With MEAM (force field), we obtain for hexagonal MnCo in P-6m2, No. 187 an atomic volume of 11 Å3/atom.
Calculations on RbK3Na2Sb2 in P3m1 with LC-ωPBE yield an atomic volume of 38 Å3/atom.
Calculations on tetragonal GeTe2 in I4/mcm, No. 140 with HSE06 yield an atomic volume of 28 Å3/atom.
With rVV10, we obtain for orthorhombic IF3 in Cmc21, No. 36 (pressure: 4 GPa) an atomic volume of 15 Å3/atom.
With r2SCAN, we obtain for orthorhombic CoPtCu in Imm2, No. 44 an atomic volume of 13 Å3/atom.
With r2SCAN, we obtain for tetragonal TaNb2Mo2Rh in I4mm, No. 107 (pressure: 12 GPa) an atomic volume of 16 Å3/atom.
Calculations on tetragonal Ga4N3P in I-42m, No. 121 with MACE-MPA-0 (machine-learned potential) yield an atomic volume of 14 Å3/atom.
Calculations on trigonal HfTiSe2Te2 in P-3m1, No. 164 with HSE06+D3(BJ) yield an atomic volume of 24 Å3/atom.
Measurements on In2Si2O7 (C2/m) find a volume of 11.89 Å³/atom (300 K, diffraction). Calculations on thortveitite-type In2Si2O7 with SOGGA yield an atomic volume of 12 Å3/atom.
With HISS, we obtain for monoclinic Sr2Si2AsP3 in C2, No. 5 an atomic volume of 23 Å3/atom.
In experiments on TiCu (P4/mmm), the volume is 14.08 Å³/atom (diffraction). With HSE06, we obtain for orthorhombic TiCu in Pmma, No. 51 (remark: doubtful: it relaxed to a cell whose proportions differ from the given one's by over 8%) an atomic volume of 15 Å3/atom.
With PET-OMat-S (machine-learned potential), we obtain for orthorhombic TaRuAl in Imma, No. 74 an atomic volume of 15 Å3/atom.
With MACE-MPA-0 (machine-learned potential), we obtain for AgLaCuGa2 in I-4m2 an atomic volume of 20 Å3/atom.
With r2SCAN+SOC, we obtain for rhombohedral La2AgAu in R-3m, No. 166 an atomic volume of 31 Å3/atom.
With PET-MAD-S 1.6+D3(BJ) (machine-learned potential), we obtain for rhombohedral MgZnO2 in R3m, No. 160 (pressure: 10 GPa) an atomic volume of 11 Å3/atom.
When CuCNS (Pbca) is measured, the volume is 16.53 Å³/atom (diffraction). With r2SCAN, we obtain for 3R β-CuCNS an atomic volume of 17 Å3/atom.
With rMS-RPBEl, we obtain for La2MgZnN in P4/mmm (at 1.5 GPa) an atomic volume of 22 Å3/atom.
Calculations on cubic Ba4Te3Se in Pm-3m, No. 221 with HSE12 yield an atomic volume of 42 Å3/atom.
Calculations on trigonal InGaTe2 in P3m1, No. 156 (-1.2% (0001) biaxial strain) with r2SCAN+D3(BJ) yield an atomic volume of 33 Å3/atom.
In the lab, InNbO4 (P2/c) shows a volume of 11.96 Å³/atom (diffraction). With HSE06, we obtain for orthorhombic InNbO4 in Cmmm, No. 65 an atomic volume of 12 Å3/atom.
Calculations on triclinic LiTe in P-1, No. 2 with r2SCAN yield an atomic volume of 28 Å3/atom.
With PET-OMat-S (machine-learned potential), we obtain for trigonal GaB2NAs2 in P3m1, No. 156 (pressure: 1.5 GPa) an atomic volume of 13 Å3/atom.
With r2SCAN, we obtain for CsClF6 in R-3m (+2% uniaxial strain along [11-20]) (remark: doubtful: two programs disagree under PBEsol) an atomic volume of 18 Å3/atom.
With PBEsol, we obtain for monoclinic Mn3BiI3 in Pm, No. 6 (remark: not the ground state) an atomic volume of 35 Å3/atom.
Calculations on tetragonal NiAu4In in P4/mmm, No. 123 with OFR2 yield an atomic volume of 17 Å3/atom.
Calculations on tetragonal CdSiP2 in I-42d, No. 122 (pressure: 0.5 GPa) with PBEsol yield an atomic volume of 21 Å3/atom.
Calculations on rhombohedral Sn9Si in R3m, No. 160 (+3% (0001) biaxial strain) with GFN1-xTB (tight binding) yield an atomic volume of 34 Å3/atom.
Calculations on trigonal Al6As5Sb in P3m1, No. 156 (-1.5% (0001) biaxial strain) with GFN1-xTB (tight binding) yield an atomic volume of 22 Å3/atom.
Calculations on Zn2SeCl2 in P-3m1 with HSE06+D3 yield an atomic volume of 21 Å3/atom.
When MgLa (Pm-3m) is measured, the volume is 31.17 Å³/atom (diffraction). With BEEF-vdW, we obtain for B2 MgLa an atomic volume of 31 Å3/atom.
With r2SCAN, we obtain for monoclinic SrSe4 in C2/c, No. 15 an atomic volume of 27 Å3/atom.
In the lab, unstrained ZnO (P63mc) shows a volume of 11.90 Å³/atom (298 K, diffraction). Calculations on rock-salt ZnO in Fm-3m, No. 225 (-0.5% uniaxial deformation along [001]) with TPSS yield an atomic volume of 10 Å3/atom.